Calculated properties

Formula; Symmetry; Case; observed; Functional; Remark; Result
MgHgSn2P4; I-4; -; -; HSEsol; -; calculated E_gap 1.4 eV
ZrRuSe; F-43m; -; -; PET-OMat-S (machine-learned potential); -; "speed of sound (longitudinal, polycrystalline) 5.584 km/s; transverse wave speed cT in a polycrystalline solid 3.102 km/s; elastic Debye temperature θD 386.2 K"
LiTaRuSi; F-43m; -; -; PET-OMat-S (machine-learned potential); -; volume 14 Å^3/atom
MgSiO3; C2/m; +2.4% biaxial strain in the (001) plane, other dimensions held; unstrained MgSiO3 (enstatite, Pbca): band gap = 8.8 eV (300 K, normal-incidence specular reflectance); HSE06; -; calculated minimum vertical band gap 6.419 eV
CdHfO3; R-3; -; -; HSE06; -; lowest zone-center optical phonon frequency (negative if imaginary) 103.2 cm-1
Cs2AuAs; Cmcm; at 4 GPa; -; rev-vdW-DF2; -; calculated E_gap 0.5 eV
In4Al2AsSb5; P3m1; -1% biaxial strain in the (0001) plane; -; r²SCAN+D3(BJ); -; "ΔE vs. the undeformed cell 2.157 meV per atom; mean in-plane stress (negative in compression) -1.113 GPa"
In7PAs6; R3m; +1% uniaxial strain along [11-20]; -; PBEsol; -; "ΔE vs. the undeformed cell 0.619 meV per atom; uniaxial stress (+ tensile, − compressive) 0.720 GPa"
stannite Cu2CdGeS4; -; -; Cu2CdGeS4 (Pmn21): highest zone-centre phonon = 388 cm⁻¹ (powder, 295 K, micro-Raman); r2SCAN; without LO-TO splitting; top zone-centre optical mode 375 cm-1
Ga2CO; I-42d; -; -; LDA; -; volume 12 Å^3/atom
Hf2MoN; Immm; -; -; r²SCAN+SOC; -; volume 16 Å^3/atom
YAu4Ag2; I4/mmm; -; -; r2SCAN; -; "volumetric mass density 13.40 g cm⁻³; average nearest-neighbor distance 2.804 Å; lattice parameter along the a axis 7.115 Å; c lattice constant 5.350 Å; avg. NN distance at the Y site (12 neighbors) 3.236 Å"
Fe2NiPd; Cmmm; on the lattice of Fe2PtPd; -; PBEsol+SOC; -; "density of states within about 0.2 eV of the Fermi energy 0.766 states/eV per atom; highest spin moment of any atom 2.873 μB; largest single-atom μ_orb (magnitude) 0.070 μB"
BeZn4SeTe4; R3m; -; -; PBEsol; -; formation energy -0.4 eV per atom
Ag2AlGaSSe3; P1; -; -; HSE06; -; calculated E_gap 2.0 eV
Ag2Te; P2_12_12_1; -; Ag2Te (P21/c): volume = 22.61 Å³/atom (diffraction); SOGGA; -; volume 22 Å^3/atom
NiCuAs; P4/nmm; -; -; PBEsol; -; formation energy -0.2 eV per atom
BaSrPdSi; R3m; -; -; HSE06; doubtful; average Fermi velocity 3.460 10⁵ m/s
Ca2Ni3; P-3m1; on the lattice of Sr2Ni3; -; MS2; -; density of states within about 0.2 eV of the Fermi energy 0.825 states/eV per atom
K2CaSn2S4; C2/m; +1.2% biaxial strain in the (100) plane; -; optB88-vdW; -; calculated minimum vertical band gap 1.183 eV
BaAlGaO4; P1; -; -; rev-vdW-DF2; doubtful: it includes the strain energy of another functional's geometry; excess enthalpy over a mechanical mixture of C2 BaAl2O4 and C2 BaGa2O4 6.074 meV per atom
Mg3Sn2Te5; C2/m; -; -; PBEsol; -; volume 28 Å^3/atom
MgTi4AlC2; P-6m2; -; -; HSE06; -; calculated E_gap 0.0 eV
ZrNbAlGa3; R3m; -; -; r2SCAN; -; "volumetric mass density 7.183 g cm⁻³; average nearest-neighbor distance 2.719 Å; lattice parameter along the a axis 5.168 Å; c lattice constant 12.60 Å; mean Al–neighbor distance (6 nearest neighbors) 2.576 Å; mean Ga–neighbor distance (6 nearest neighbors) 2.581 Å"
L12 Pt3Ag; Pm-3m; -; volume = 14.83 Å³/atom (diffraction); PBEsol; -; volume 15 Å^3/atom
Cd3Mg2SeTe4; R3m; -; -; r2SCAN; -; electron effective mass m* 0.16 m_e
FeNiAl2; P4/mmm; -; -; MACE-MPA-0 (machine-learned potential); -; volume 12 Å^3/atom
Ti3TaN; Pm-3m; -; -; HSE06; -; calculated E_gap 0.0 eV
LuCuSi; P63mc; +1% biaxial strain in the (0001) plane; -; mTASK; -; density of states within about 0.2 eV of the Fermi energy 0.122 states/eV per atom
CsLuS2O8; P-3m1; -; -; SevenNet-0 (machine-learned potential); -; lowest zone-center optical phonon frequency (negative if imaginary) -36.67 cm-1
FeCo3S4; I-42m; -; -; LDA; doubtful; volume 15 Å^3/atom
Mo6PtCu; Pm-3; -; -; PET-OMAD-S (machine-learned potential); -; "speed of sound (longitudinal, polycrystalline) 5.759 km/s; transverse wave speed cT in a polycrystalline solid 2.972 km/s; elastic Debye temperature θD 403.5 K"